Simulation summary

## C₄H₂₀B₄F₂N₂O₆ (No. 2), at 3 GPa
MACE-MPA-0+D3(BJ) (machine-learned potential) results
volume: 8.1 Å³/atom

## InNi₅Co₄ (No. 123)
PBEsol results
density of states within about 0.2 eV of the Fermi level: 1.341 states/eV per atom
spin polarisation near the Fermi level: -72.09 %
largest spin moment on one atom: 1.752 μB

## Mg₂BaO₃ (No. 71)
PBEsol results
hole mass (harmonic mean over directions): 0.866 m_e

## Zn₄Pb₃S₃Te₄ (No. 160)
PBEsol results
volume: 29.5 Å³/atom

## Sn₂AgAu₈ (No. 12), -0.5% uniaxial strain parallel to [100]
PBEsol results
volume: 18.2 Å³/atom

## Sn₂CdS₃ (No. 139), ordered variant in I4mm
r²SCAN+rVV10 results
density of states within about 0.4 eV of the Fermi level: 0.063 states/eV per atom
energy relative to the I4/mmm order: 0.000 meV/atom

## 2H-CuYO₂ (No. 194), -2.4% (101̄0) biaxial strain
HSE06 results
remark: doubtful
hole mass (harmonic mean over directions): 2.461 m_e

## Bi₂Ba₄S (No. 139)
SG4 results
hole mass (harmonic mean over directions): 0.407 m_e

## FeMgLiO₃ (No. 44), +0.75% uniaxial strain parallel to [001]
PBEsol results
remark: doubtful: it relaxed to a cell whose proportions differ from the given one's by over 8%
hole mass (harmonic mean over directions): 1.546 m_e
largest spin moment on one atom: 3.808 μB
energy relative to the unstrained cell: 0.253 meV/atom
uniaxial stress, positive in tension: 1.546 GPa

## InAlB2Sb4 (I-42m)
HSE06 results
energy of formation: 0.27 eV/atom

## PdFe₇ (No. 139)
HSE06 results
calculated band gap: 0.00 eV

## Ti3Cu4 (I4/mmm), -2.4% uniaxial strain along [001]
SevenNet-l3i5 (machine-learned potential) results
volume: 13.9 Å³/atom
experiment: unstrained Ti3Cu4 (I4/mmm): volume = 13.86 Å³/atom (diffraction)

## BiTh (No. 166), -2% uniaxial strain parallel to [0001]
PBEsol results
density of states within about 0.2 eV of the Fermi level: 1.162 states/eV per atom
mean Fermi velocity: 4.971 10⁵ m/s
uniaxial stress, positive in tension: -1.306 GPa

## Ag₃Mn (No. 139)
PBEsol results
remark: not the ground state
lowest optical phonon at the zone centre (negative if imaginary): 84.16 cm⁻¹

## Al₃Mo₄ (No. 69)
PBEsol results
elastic Debye temperature: 464.3 K

## wurtzite MgTe (No. 186), -3% uniaxial strain parallel to [112̄0]
PBEsol results
hole mass (harmonic mean over directions): 0.482 m_e
energy relative to the unstrained cell: 3.193 meV/atom
uniaxial stress, positive in tension: -1.025 GPa